optB88-vdW run on Hf2Ni3Si4 (No. 64), (001) biaxial strain, ε_∥ = +3%, ε_⊥ = 0 finished: theoretical bandgap = 0.0 eV
DFT-PBE run on Ga2PAs (No. 160) finished: theoretical bandgap = 0.7 eV [measured: GaP0.5As0.5 (alloy, F-43m): band gap = 2.05 eV]
DFT-HSE06 run on BaO (No. 129) finished: theoretical bandgap = 4.9 eV [measured: BaO (cubic, Fm-3m): band gap = 3.8 eV (300 K)]
AM05 run on Pb5STe4 (No. 139) finished: theoretical bandgap = 0.5 eV
HSE06@PBE run on Mg2ZnO3 (No. 187), (0001) plane strained biaxially by -1% finished: theoretical bandgap = 3.8 eV
DFT (LDA) run on SnO2 (No. 186) finished: theoretical bandgap = 1.9 eV [measured: SnO2 (P42/mnm): band gap = 3.5 eV (n-type electrode)]
DFT-HSE06 run on spinel CdAl2Se4 finished: theoretical bandgap = 2.3 eV [measured: CdAl2Se4 (I-4): band gap = 3.07 eV (single crystal, 85 K, transmittance and reflectance)]
DFT-PBEsol run on Na6PBi (No. 166) finished: theoretical bandgap = 0.0 eV